Computed values

2H-tungsten(IV) selenide, +1.5% biaxial strain in the (0001) plane, other dimensions held by DFT (r2SCAN) => hole effective mass (harmonic mean over directions) 0.787 m_0 [experimental value: WSe2 (monolayer, P63/mmc): hole mass = 0.45 m_e (monolayer, temperature dependence of Shubnikov-de Haas oscillation amplitude)]
ordered InP0.5As0.5 (Pmn2_1), -0.5% uniaxial strain along [100] by RPBE (remark: doubtful: so small a gap may close between the k-points) => computed bandgap 0.02 eV